First-principles data

L21 Ru2FeSn, (110) face, film thickness 4.3 Å by DFT (r2SCAN) (remark: doubtful: it includes the strain energy of another functional's geometry) → surface formation energy 2.0 J/m^2
alpha-tin(II) selenide, two-dimensional (2D) nanosheet, 2-layer-thick film by DFT-PBE → E_vac − E_CBM 3.7 eV; vs experimental value: SnSe (orthorhombic (GeS-type, Pnma)): electron affinity = 4.03 eV ((100) face, photoemission plus optical absorption)
TiN (titanium(III) nitride), (110) face, film thickness 5.9 Å by DFT-PBEsol → average nearest-neighbor distance 1.997 Å, slab thickness between the outermost nuclei 4.400 Å, min. internuclear distance 1.960 Å
indium gallium antimonide (In2GaSb3) in P3m1, (11-20) face, film thickness 6.8 Å by DFT-PBE → VBM depth below vacuum 4.5 eV
SnGeS2Se2 in Pm by PET-MAD-S 1.6+D3(BJ) (machine-learned potential) → formation energy from the elements -0.4 eV/atom
Al2AsSb in Cm by PET-MAD-S 1.6+D3(BJ) (machine-learned potential) → Voigt–Reuss–Hill shear modulus 32.06 GPa, polycrystalline Young's modulus (Hill) 81.53 GPa
Hg1 S3 Sb1, two-dimensional (2D) nanosheet by DFT-PBE → harmonic mean of the directional hole effective masses 0.460 mₑ
Mo1 O10 Si1 V2 in P-4 by PBE+D3(BJ) → harmonic mean of the directional hole effective masses 3.094 mₑ, Voigt–Reuss–Hill shear modulus 33.64 GPa, polycrystalline Young's modulus (Hill) 76.87 GPa, elastic constant C11 136.5 GPa, elastic constant C12 -1.60 GPa
Ti6CN5 in P-1, B substituting for N (site 1 of 3), 1 in 10 by r2SCAN+SOC → average DOS within approximately ±0.4 eV of the Fermi level 0.351 states/eV per atom
C1 N2 Nb3 in P-6m2 by DFT-PBE → cell parameter a 2.991 Å, lattice parameter c 8.611 Å, volumetric mass density 7.931 g/cm3, average nearest-neighbor distance 2.232 Å, min. internuclear distance 2.226 Å
vanadium niobium carbide (VNbC2) in P-6m2, boron-on-carbon substitution, 1 of 18 replaced by DFT (r2SCAN) (remark: doubtful: it includes the strain energy of another functional's geometry) → ΔE_sub 0.4 eV
Ge1 Si3 Sn2 in P3m1, neutral tin-on-germanium antisite defect, 24 atoms per supercell by DFT (LDA) → average DOS within approximately ±0.4 eV of the Fermi level 0.098 states/eV per atom
Sn2S3Se in Pm, sheet, 4 layers by PBEsol+D3(BJ) → calculated smallest direct gap 0.810 eV
ZrNF (zirconium nitride fluoride) in F-43m, (110) face, film thickness 7.3 Å by DFT-PBEsol → average nearest-neighbor distance 2.082 Å, slab thickness between the outermost nuclei 6.576 Å, min. internuclear distance 1.993 Å
shandite Ni3Sn2S2, tellurium-on-sulfur substitution, 1 of 8 replaced by SCAN (remark: doubtful: the cell isn't fully relaxed) → average DOS within approximately ±0.4 eV of the Fermi level 0.450 states/eV per atom
mercury magnesium zinc selenide (Hg2Mg3ZnSe6) in P1 by RPBE → formation energy referenced to the Imm2 phases of HgZn2Se3 and HgMg2Se3 1.504 meV atom⁻¹
wurtzite cadmium(II) sulfide, (11-20) face, film thickness 4.1 Å by DFT-PBEsol → E_vac − E_CBM 3.8 eV; vs experimental value: CdS (P63mc): electron affinity = 4.5 eV (approximate value)
AuInO2 in R-3m, neutral Au-on-In antisite, 28-atom cell by AM05 → average DOS within approximately ±0.4 eV of the Fermi level 0.300 states/eV per atom
ZrTiSi4 in Amm2 by DFT-PBEsol → average DOS within approximately ±0.4 eV of the Fermi level 0.287 states/eV per atom
HfZrO4 in P-4m2, neutral O vacancy (next to 2 Hf), 24-atom cell, from the pure elements by DFT-PBE (remark: doubtful: it includes the strain energy of another functional's geometry) → E_f 6.0 eV
copper cadmium titanium sulfide (Cu2CdTiS4) in I-42m by DFT-PBEsol (remark: without LO-TO splitting) → highest optical phonon frequency at Γ 413 1/cm
HfO2 (hafnium dioxide) in Pca2_1, (100) face, film thickness 10.4 Å by DFT-PBE (remark: doubtful: it includes the strain energy of another functional's geometry) → surface formation energy 1.3 J/m^2
Al1 As2 B3 P2 in Cm, (010) face, film thickness 3.4 Å by DFT-PBE → E_vac − E_CBM 4.1 eV
nickel hafnium titanium oxide (Ni2HfTiO6) in R3 by PBEsol+U → largest atomic spin magnetic moment 1.793 μ_B